{"formula": "SrInClBr2", "sg": "P21/m", "case": "+1.2% biaxial strain in the (001) plane", "xc": "r²SCAN", "E_strain [meV/atom]": 0.770, "average in-plane normal stress (+ tensile, − compressive) [GPa]": 0.295}
{"formula": "Se", "sg": "Cmme", "xc": "r2SCAN+D3(BJ)", "mean atomic volume [Å³ per atom]": 29.7, "experiment": "Se (P21/c): volume = 29.81 Å³/atom (299 K, diffraction)"}
{"formula": "ordered W0.25Mo0.75", "sg": "Immm, no. 71", "xc": "r²SCAN", "density of states within about 0.2 eV of the Fermi energy [states/eV per atom]": 0.513, "average vF [10⁵ m/s]": 7.384, "unscreened plasma energy averaged over polarisation directions [eV]": 8.002, "ρ × λ (directional average) [10⁻¹⁶ Ω m²]": 7.040}
{"formula": "Ag2GeTe4Zn", "sg": "I-42m, no. 121", "xc": "r²SCAN", "lattice constant a [Å]": 6.149, "c-axis length [Å]": 12.96, "density ρ [g/cm3]": 5.859, "mean distance to the closest neighbouring atom [Å]": 2.674}
{"formula": "BaO3Sn", "sg": "C2/m, no. 12", "case": "cell parameters taken from PbSnO3", "xc": "rVV10", "calculated direct band gap [eV]": 2.053, "experiment": "unstrained BaO3Sn (cubic perovskite, Pm-3m): smallest direct gap = 3.5 eV (approximate)"}
{"formula": "Al6As2N3P", "sg": "P31m, no. 157", "xc": "HSE06", "ΔEf [eV per atom]": -0.63}
{"formula": "CdGeNa2SSe3", "sg": "Cm, no. 8", "xc": "r²SCAN", "electron band mass [m0]": 0.45}
{"formula": "Fe5Ni", "sg": "P2/m, no. 10", "xc": "r²SCAN", "remark": "without LO-TO splitting", "ω_max(Γ) [cm⁻¹]": 312}
{"formula": "C6Ta3TiV2", "sg": "P4mm, no. 99", "xc": "HSE06", "ΔEf [eV per atom]": -0.70}
{"formula": "MoSeTe", "sg": "Cm, no. 8", "xc": "rVV10", "remark": "doubtful", "electron band mass [m0]": 0.67}
{"formula": "Br6IrLiNa2", "sg": "P-3m1, no. 164", "xc": "DD-PBE0", "calculated direct band gap [eV]": 4.616}
{"formula": "AlCaMg", "sg": "P-62m, no. 189", "xc": "PBEsol", "remark": "without LO-TO splitting", "ω_max(Γ) [cm⁻¹]": 270}
{"formula": "InNi2Y", "sg": "P63/mmc, no. 194", "xc": "PBEsol", "ΔEf [eV per atom]": -0.41}
{"formula": "Cl3Mg3P", "sg": "Pm, no. 6", "xc": "PBEsol", "electron band mass [m0]": 0.33}
{"formula": "TiGe3N4O2", "sg": "P1", "xc": "r2SCAN+D3(BJ)", "remark": "doubtful", "hole conductivity effective mass (directional harmonic mean) [m0]": 4.582}
{"formula": "O5PTa", "sg": "P4/nmm, no. 129", "xc": "r²SCAN", "lattice constant a [Å]": 6.453, "c-axis length [Å]": 3.997, "density ρ [g/cm3]": 5.825, "mean distance to the closest neighbouring atom [Å]": 1.609, "shortest bond length from O to its first coordination sphere [Å]": 1.527, "longest O–X distance (X = first-shell neighbor) [Å]": 1.812}